First-principles data

formula	space group	experimental value	functional	theoretical largest energy gap near the Fermi level [eV]	theoretical energy of the lowest unoccupied state relative to the highest occupied state [eV]
gallium aluminum nitride (GaAl3N4)	Pm, monoclinic	Al0.75Ga0.25N (alloy, wurtzite, P63mc): band gap = 5.25 eV (film, 300 K, deep-UV photoluminescence)	DFT (LDA)	3.629	3.629